Simulation summary

When Cu1 K1 O1 in Cmcm is calculated with r²SCAN+D4, the volume is 21.0 Å³ per atom. In the lab, Cu1 K1 O1 (I-4m2) shows a volume of 19.82 Å³/atom (diffraction). We ran optB86b-vdW on InGaAl4P2As4 in Cm (remark: doubtful) and found that its mean electron mass is 0.33 electron masses. We ran DFT (r2SCAN) on Cu1 Mo1 Ta1 V1 in F-43m and found that its density of states within about 0.2 eV of the Fermi level is 0.561 states/eV per atom, its mean Fermi velocity is 3.188 10⁵ m/s, its spin polarisation near the Fermi level is -47.33 %, its largest spin moment on one atom is 1.479 μB, its Drude plasma energy (mean over directions) is 3.312 eV and its resistivity times mean free path, ρλ (mean over directions) is 17.61 10⁻¹⁶ Ω m². When SiGe3S4Se4 in Imm2 is calculated with HSE06+D3(BJ), the hole mass (harmonic mean over directions) is 0.815 m_e, the shear modulus (Hill average) is 10.98 GPa, the Young's modulus (Hill average) is 28.12 GPa, the highest zone-centre vibration of the computed cell is 551.2 cm⁻¹, the energy of mixing from SiSSe and GeSSe in the Cmmm structure is 1.498 meV/atom and the Poisson's ratio (Hill average) is 0.280. We ran LMBJ on K3 O4 V1 in I-42m ((001) plane strained biaxially by +1%) and found that its calculated smallest direct gap is 5.149 eV. We ran DFT (PBEsol) on Au3 Cl3 Cs3 K1 Rb2 in Cm and found that its volume is 39.4 Å³ per atom. We ran DFT (PBEsol) on Al1 Cu1 Te2 in R3m (uniaxial [1-100] strain of +3%) and found that its volume is 27.2 Å³ per atom. When Ca1 Cl1 Mg1 P1 in R-3m is calculated with PET-OMAD-S+D3(BJ) (machine-learned potential), the elastic constant C44 is 29.75 GPa, the Poisson's ratio (Hill average) is 0.245, the longitudinal speed of sound in a polycrystal is 5.438 km/s, the transverse speed of sound in a polycrystal is 3.160 km/s and the elastic Debye temperature is 372.6 K. When Ge1 Hf1 O6 Sn1 in P312 is calculated with hybrid DFT (HSE06) (remark: without LO-TO splitting), the top optical phonon is 737 cm⁻¹. We ran WC+SOC on Sb1 Sc2 Se1 in P4/mmm (cell parameters taken from Sc₂AsSe) and found that its density of states within about 0.2 eV of the Fermi level is 0.406 states/eV per atom and its mean Fermi velocity is 5.981 10⁵ m/s. When Ge1 Se2 in Fdd2 is calculated with DFT (r2SCAN), the lowest optical phonon at the zone centre (negative if imaginary) is 22.08 cm⁻¹. When Ba1 P1 Ru1 in P4/nmm is calculated with DFT (r2SCAN), the resistivity times mean free path, ρλ (along c) is 51.95 10⁻¹⁶ Ω m². When Al1 Hf1 Pt1 in P6₃/mmc is calculated with WC, the density of states within about 0.2 eV of the Fermi level is 0.765 states/eV per atom. We ran DFT (r2SCAN) on Mg3 S5 Se3 Zn5 in P3m1 and found that its static permittivity is 8.1. We ran hybrid DFT (HSE06) on Ag1 Al1 S2 in P3m1 ((11-20) plane strained biaxially by -0.8%) and found that its volume is 18.2 Å³ per atom. In experiments on unstrained Ag1 Al1 S2 (P3m1), the volume is 18.14 Å³/atom (diffraction). We ran PET-OMat-S (machine-learned potential) on Mg1 Pb2 S2 Se1 in Immm and found that its shear modulus (Hill average) is 25.26 GPa, its Young's modulus (Hill average) is 65.45 GPa, its Poisson's ratio (Hill average) is 0.295, its longitudinal speed of sound in a polycrystal is 3.668 km/s, its transverse speed of sound in a polycrystal is 1.977 km/s and its elastic Debye temperature is 225.0 K.